Calculated properties

LaIrTe (#62) / r²SCAN / volume: 24.8 Å³ per atom
VOF (#31), kelvin: 600 / PBEsol+DMFT on the frontier bands at 600 K, paramagnetic / paramagnet's gap by DMFT on the frontier bands: 1.9 eV / paramagnet's lasting local moment along one axis by DMFT on the frontier bands: 2 μB / instantaneous local moment along one axis by DMFT on the frontier bands: 1.99 μB
MgGe5As2 (#115) / rev-vdW-DF2 / volume: 24.4 Å³ per atom
Pd3B (#62) / PBE / net moment: 0.00 μB per atom
Ba3SiO (#221) / HSE06 / theoretical band gap: 0.00 eV [measured: Ba3SiO (orthorhombic inverse perovskite, Pnma): band gap 0.62 eV (ceramic, 300 K, diffuse reflectance)]
KCaBi (#194) / r2SCAN+rVV10 / energy of formation: -0.83 eV per atom
SiBr3 (#12) / r2SCAN+D4 / density: 3.26 g/cm³ / energy above competing phases: 4 meV/atom
LiV4O8 (#119) / r2SCAN+U (remark: the magnetic order is undecided) / largest atomic moment: 1.05 μB / magnetisation: 0.00 T / lead of parallel spins over the best other order: 0.0 meV per magnetic atom
Cu3Mg4ZrO12 (#204) / r²SCAN (remark: the magnetic order is undecided) / net moment: 0.15 μB per atom
MgGa2S4 (#82) / G0W0 with the Wannier-Mott model (from r2SCAN) (remark: with the binding by the Wannier-Mott model) / theoretical optical gap by G0W0 and the Bethe-Salpeter equation: 4.46 eV
Li2Co2GeO5 (#2) / r2SCAN+U / volume: 9.1 Å³ per atom
Rb2CuCl4 (#14) / r2SCAN+rVV10 / largest atomic moment: 0.58 μB / magnetisation: 0.06 T / lead of parallel spins over the best other order: 0.0 meV per magnetic atom